1. KLiTaNbO6 (space group R3, rhombohedral): r²SCAN+rVV10 (remark: doubtful: it includes the strain energy of another functional's geometry) ΔHf -2.88 eV atom⁻¹
2. YLu3Hf8Zr4 (space group P-6m2, hexagonal): MACE-MPA-0 (machine-learned potential) θD^el 225.3 K
3. TaNbP2 (space group Imm2, orthorhombic), point defect V_{Nb}[0], 36-atom cell, from the pure elements: PET-OMat-S (machine-learned potential) defect formation energy 3.78 eV
4. Al2MnCu(110) surface (space group P4/mmm, tetragonal), 8.0 Å film: PET-OMat-S (machine-learned potential) surface formation energy 1.50 J/m²
5. In2Ga2P3As (space group R3m), neutral In-on-As antisite, 32-atom cell: HSE06 (remark: doubtful) total spin moment ms of the cell 0.492 μ_B, maximum local spin moment 0.091 μ_B
6. rhodium silicide(001) surface (space group P21/c, monoclinic), 10.2 Å film: MS2 DOS within ~0.2 eV of EF 0.296 states/eV per atom
7. beta-nickel monoaluminide: WC DOS within ~0.4 eV of EF 0.425 states/eV per atom
8. Al2InP2As (space group Cm): MACE-MPA-0 (machine-learned potential) ΔHf -0.44 eV atom⁻¹
9. AlBN2, sheet: LDA (remark: doubtful: the cell and its end members may not have kept one structure) E_mix (reference: BN and AlN sheets of the same type) 289.2 meV per atom
10. tetradymite (Bi2Te2S), sheet, 1 layer: HSE06 VBM depth below vacuum 5.84 eV
11. In3Al2As5 (space group Imm2, orthorhombic): PBEsol V/N 25.8 Å3/atom
12. delafossite silver indium oxide(11-20) surface (space group R-3m, rhombohedral), 6.6 Å film: HSEsol calculated direct gap Eg,dir 1.745 eV; vs observed: bulk AgInO2 (3-layer polytype, R-3m): smallest direct gap 3.0 eV (powder, diffuse reflectance)